MgFeS2O8 (space group #12), 1 + 1 superlattice by PBEsol+U → magnetic moment per atom 0.3 Bohr magnetons per atom
CoO2, isolated sheet by r2SCAN+D3(BJ) → magnetic moment per atom 0.3 Bohr magnetons per atom
NiBr2, isolated sheet by PBE+D3(BJ) → magnetic moment per atom 0.7 Bohr magnetons per atom
TiGaAl2As4 (space group P-4m2) by DFT-r2SCAN → magnetic moment per atom 0.1 Bohr magnetons per atom
CoIr (space group #187), 1 + 1 superlattice by DFT-PBEsol (remark: not the ground state; doubtful) → magnetic moment per atom 0.9 Bohr magnetons per atom
IrNiCu2 (space group #156) by DFT (LDA) → magnetic moment per atom 0.0 Bohr magnetons per atom
VS2, isolated sheet, two layers, turned 180°, S over a hollow by PBE+D3(BJ) → magnetic moment per atom 0.3 Bohr magnetons per atom
FeWSi2 (space group #38) by DFT-PBEsol → magnetic moment per atom 0.2 Bohr magnetons per atom
FeCoPtNi (space group #160) by DFT-PBE → magnetic moment per atom 1.3 Bohr magnetons per atom [expt.: Fe0.25Co0.25Ni0.25Pt0.25 (alloy, Fm-3m): saturation moment per atom 1.464 μB (magnetization isotherm at 50 K)]
MnBi2Te4, isolated sheet, two layers, parallel, Te over Te by PBE+rVV10L+U → magnetic moment per atom 0.7 Bohr magnetons per atom
CoPtNi (space group #44) by DFT (LDA) → magnetic moment per atom 0.9 Bohr magnetons per atom
PdFePtNi (space group Pmmm) by revPBE → magnetic moment per atom 1.2 Bohr magnetons per atom
VSSe, isolated sheet, two layers, parallel, Se over Se by LDA (VWN) → magnetic moment per atom 0.0 Bohr magnetons per atom
HfFeNi (space group #74), 1 + 1 superlattice by LDA (VWN) → magnetic moment per atom 0.5 Bohr magnetons per atom
CoPd (space group #187), 1 + 1 superlattice by DFT-PBE → magnetic moment per atom 1.1 Bohr magnetons per atom [expt.: CoPd (Fm-3m): saturation moment per atom 1.16 μB (extrapolated to 0 K and infinite field, magnetic induction)]
Co3Pd (space group #44) by DFT-PBEsol → magnetic moment per atom 1.4 Bohr magnetons per atom
Fe2Co2PdPtNi2 (space group #47), 2 + 2 superlattice by DFT-PBE → magnetic moment per atom 1.4 Bohr magnetons per atom
FePt2Ni (space group #123) by DFT-PBEsol → magnetic moment per atom 1.2 Bohr magnetons per atom
Cr2Se2Te, sheet, two layers, parallel, Te over a deeper Se by DFT-HSE06 → magnetic moment per atom 1.2 Bohr magnetons per atom
Y2MnNiO6 (space group #164), 2 + 2 superlattice by DFT (LDA) → magnetic moment per atom 0.4 Bohr magnetons per atom [expt.: Y2MnNiO6 (P21/c): saturation moment per atom 0.485 μB (polycrystal, magnetisation at 5 K and 5 T)]
CrPCl, isolated sheet by DFT-HSE06 → magnetic moment per atom 0.7 Bohr magnetons per atom